Experimentally, W0.5Mo0.5S2 (alloy, P63/mmc) has a band gap of 1.4 eV (photoluminescence at ambient conditions). DFT-PBE gives monoclinic ordered W0.5Mo0.5S2 (Cm, No. 8) a calculated band gap of 0.81 eV.